| Formula | Symmetry | Case | Functional | Remark | Result | observed |
|---|---|---|---|---|---|---|
| NbW2S4Se2 | #8 | - | r2SCAN+D3(BJ) | - | density of states within about 0.4 eV of the Fermi energy 0.288 states/eV per atom | - |
| GaAl2N3 | #156 | - | PBE0 | - | computed largest energy gap near the Fermi level 4.978 eV; computed E_gap (HOMO-LUMO) 4.978 eV | GaAl2N3 (alloy, P63mc): band gap 4.87 eV (film, optical transmittance and reflectance) |
| β-zinc diphosphide(001) surface | #14 | 3.7 Å thick layer | PBE | - | surface energy 0.52 J m⁻² | - |
| layered perovskite Sr2VO4(001) surface | - | 18.9 Å thick layer | r2SCAN+rVV10 | - | vacuum work function 2.01 eV | - |
| Sc5InN6 | #12 | - | PBE | - | lowest ω_opt(Γ) (< 0 if imaginary) 122.9 cm⁻¹ | - |
| LiNaAg2O2 | #15 | - | RPBE | - | computed largest energy gap near the Fermi level 1.130 eV; computed E_gap (HOMO-LUMO) 1.130 eV | - |
| SnPbO2 | #129 | isolated sheet, 4 ML | HSE06@PBE | - | CBM depth below vacuum 3.73 eV | - |
| NbAl5(10-10) surface | #182 | 13.0 Å thick layer | MACE-MPA-0 (machine-learned potential) | - | surface energy 1.92 J m⁻² | - |
| Cd2MnS3 | #156 | P-on-S substitution (next to 3 Cd and 1 Mn), 1 out of 12 | r2SCANh | not the ground state | computed largest energy gap near the Fermi level 1.320 eV; computed E_gap (HOMO-LUMO) 0.000 eV; net spin magnetization integrated over the cell 19 Bohr magnetons; largest local magnetic moment (spin contribution) 4.466 Bohr magnetons | - |
| 1T-platinum diselenide | - | isolated sheet, 2 ML | PBE+D3(BJ) | - | CBM depth below vacuum 4.58 eV | - |
| KCaCO3F(11-20) surface | #187 | 12.7 Å thick layer | HSE06 | - | E_vac − E_VBM 7.08 eV | - |
| InGaP2 | #156 | - | revPBE+D3(BJ) | - | computed lowest direct bandgap 0.769 eV | InGaP2 (alloy, F-43m): band gap 1.9 eV (295 K) |
| CdCl2-type cobalt chloride | - | isolated sheet, 2 ML | rev-vdW-DF2 | - | cleaving energy 0.24 J m⁻² | - |
| MnNbO4 | Cmmm | - | PBE | - | computed largest energy gap near the Fermi level 0.294 eV; computed E_gap (HOMO-LUMO) 0.294 eV | - |
| HfNbCN | #156 | neutral C vacancy, 36-atom cell, chemical potentials of the pure elements | PBE | - | formation enthalpy 1.71 eV | - |
| Co2ZrSi2 | I4/mmm | (100) surface, 7.4 Å film | PBE | doubtful: it includes the strain energy of another functional's geometry | surface energy 2.58 J m⁻² | - |
| C54 TiGe2 | Fddd | - | PBE+rVV10L | doubtful: it includes the strain energy of another functional's geometry | formation enthalpy -0.46 eV per atom | - |
| CrZrO3 | #62 | - | LAK | not the ground state | computed largest energy gap near the Fermi level 0.735 eV; computed E_gap (HOMO-LUMO) 0.735 eV | - |
| InGaNAs | #156 | neutral O at an interstitial site, 36-atom supercell | LDA | - | density of states within about 0.4 eV of the Fermi energy 0.114 states/eV per atom | - |
| ScZnAlO4(11-20) surface | #160 | 8.0 Å thick layer | PBE | - | E_vac − E_VBM 5.83 eV | - |
| HfZrSiGe(100) surface | #31 | 5.7 Å thick layer | PBE | - | density of states within about 0.2 eV of the Fermi energy 0.394 states/eV per atom | - |
| MnZnOS(11-20) surface | #156 | 7.3 Å thick layer | PBE | - | magnetic moment 1.25 μ_B/atom | - |
| GaAlAs2 | - | (11-20) film, about 8 Å thick ({110} on the underlying cubic axes), with P for the outermost As | PBEsol | - | computed lowest direct bandgap 1.390 eV | - |
| TiAsCl | #156 | S-on-Cl substitution, 11.1% S-doped, under -1% (0001) epitaxial strain | PBE+D3(BJ) | - | computed E_gap (HOMO-LUMO) 0.000 eV | - |